When NiRu2Y3 (P4/mmm, No. 123) (under biaxial strain of +2% in the (110) plane, other dimensions fixed) is calculated with DFT-PBEsol (remark: without LO-TO splitting), the ω_max(Γ) is 211 1/cm.

When F7Ga2K (Cmmm, No. 65) (with the lattice vectors of KSc2F7) is calculated with DFT-r2SCAN (remark: without LO-TO splitting), the ω_max(Γ) is 512 1/cm.

We ran DFT-PBEsol on CaRhCoP2 (I-4m2) (+4.5% shear strain between [110] and [001]) (remark: without LO-TO splitting) and found that its ω_max(Γ) is 383 1/cm.

We ran PET-OMAD-S (machine-learned potential) on B2 RuTi (Pm-3m, No. 221) ([001], [110] shear strain component = +4.5%) (remark: without LO-TO splitting) and found that its ω_max(Γ) is 228 1/cm.

We ran DFT-PBEsol on Ag3AuCsP2Rb (Cm, No. 8) (remark: without LO-TO splitting) and found that its ω_max(Γ) is 427 1/cm.

When SiSn (P-6m2, No. 187) (at 1 gigapascals) is calculated with DFT-r2SCAN (remark: without LO-TO splitting), the ω_max(Γ) is 450 1/cm.

We ran DFT-PBEsol on VTa2B2 (P4/mbm) (remark: without LO-TO splitting) and found that its ω_max(Γ) is 688 1/cm.

We ran DFT-PBEsol on CGaW2 (P63/mmc, No. 194) (remark: without LO-TO splitting) and found that its ω_max(Γ) is 645 1/cm.

We ran PET-OMAD-S (machine-learned potential) on B2 CoGa (remark: without LO-TO splitting) and found that its ω_max(Γ) is 237 1/cm.

We ran DFT-PBEsol on FH2MgRb (P4/mmm, No. 123) (remark: without LO-TO splitting) and found that its ω_max(Γ) is 1093 1/cm.

When CdMgSSe (R3m, No. 160) (under biaxial strain of +1.5% in the (0001) plane, other dimensions fixed) is calculated with DFT-r2SCAN (remark: without LO-TO splitting), the ω_max(Γ) is 353 1/cm.

When Al2Fe7 (P-3m1, No. 164) (at 6 gigapascals) is calculated with DFT-PBEsol (remark: without LO-TO splitting), the ω_max(Γ) is 388 1/cm.

When Al5As6In2Sb (R3m, No. 160) (under biaxial strain of -2.25% in the (0001) plane) is calculated with MACE-MPA-0+D3(BJ) (machine-learned potential) (remark: without LO-TO splitting), the ω_max(Γ) is 366 1/cm.

When unstrained CaO (Fm-3m) is measured, the highest zone-centre phonon is 311 cm⁻¹. When rock-salt calcium oxide (Fm-3m, No. 225) ([110], [001] shear strain component = +1.8%) is calculated with DFT-r2SCAN (remark: without LO-TO splitting), the ω_max(Γ) is 285 1/cm.

When cadmium orthosilicate (C2/m, No. 12) is calculated with DFT-r2SCAN (remark: without LO-TO splitting), the ω_max(Γ) is 790 1/cm.

When As2Ba4BrH (R-3m, No. 166) (under biaxial strain of +3% in the (0001) plane) is calculated with SevenNet-0 (machine-learned potential) (remark: without LO-TO splitting), the ω_max(Γ) is 578 1/cm.